DFT results

1. NdAuIn₃ [I4mm, tetragonal]: r2SCAN meta-GGA density of states within about 0.2 eV of the Fermi level 0.749 states/eV per atom, spin polarisation near the Fermi level 62.89 %, largest spin moment on one atom 3.099 μB
2. Pb₅H₁₀N₂Te₂ [C2/c, monoclinic], at a pressure of 6 GPa: rVV10 electron effective mass 0.48 m_e
3. MgSn4Te5 [I4/m]: r2SCAN meta-GGA (remark: doubtful: the gap is so narrow that the bands may be inverted) hole mass (harmonic mean over directions) 0.115 m_e
4. Ta₅W₄Al [P4/mmm, tetragonal]: rMS-RPBEl formation energy -0.11 eV/atom
5. BaPb₃O₄ [P6̄2c, hexagonal]: DFT (PBEsol) electron effective mass 0.32 m_e
6. Co₃Sn₂AgIn₂ [R3m, rhombohedral]: PBEsol+DMFT largest lasting moment of a d shell in the paramagnet 0.397 μB, largest instantaneous moment of a d shell 1.421 μB, mass enhancement of the quasiparticles 1.633
7. Ga₂Se₂Te [I4₁md, tetragonal], ε_biax = +0.5% in the (100) plane: MS2 hole mass (harmonic mean over directions) 0.482 m_e, energy relative to the unstrained cell 0.193 meV/atom, mean in-plane stress, positive in tension 0.273 GPa
8. LiScHfCoCu₂Al₃ [Pm, monoclinic]: DFT (PBEsol) density of states within about 0.2 eV of the Fermi level 0.613 states/eV per atom, shear modulus (Hill average) 43.42 GPa, Young's modulus (Hill average) 114.2 GPa, Poisson's ratio (Hill average) 0.315, longitudinal speed of sound in a polycrystal 5.113 km/s, transverse speed of sound in a polycrystal 2.659 km/s
9. PbAt₂ [P6₃mc, hexagonal]: DFT-LDA hole mass (harmonic mean over directions) 0.548 m_e
10. SrAg₂SeTe [P3m1, trigonal], ε_biax = -1.5% in the (101̄0) plane: PET-OMAD-S (machine-learned potential) energy relative to the unstrained cell 2.702 meV/atom, mean in-plane stress, positive in tension -1.117 GPa
11. MgNi₂Ga [Fm3̄m, cubic]: MS1 volume 12.4 Å³/atom
12. Pb₄SSeTe₂ [Pmm2, orthorhombic]: PET-OMAD-S (machine-learned potential) energy relative to the Pmmm order -30.21 meV/atom
13. B₄N₃P [Amm2, orthorhombic]: PET-OMAD-S (machine-learned potential) formation energy -0.67 eV/atom
14. NbMoSe₄ [P3̄m1, trigonal], +0.75% strain applied along the [112̄0] axis: HSE06+D3(BJ) calculated band gap 0.00 eV
15. Zr₈Ir₅RhCo₂ [Cm, monoclinic]: r2SCAN meta-GGA density of states within about 0.4 eV of the Fermi level 0.622 states/eV per atom
16. Cu₂AlGaO₄ [R3̄m, rhombohedral]: HSE06 hybrid DFT calculated band gap 2.86 eV [experimental value: CuAl0.5Ga0.5O2 (alloy, R-3m): band gap = 2.84 eV (optical absorption)]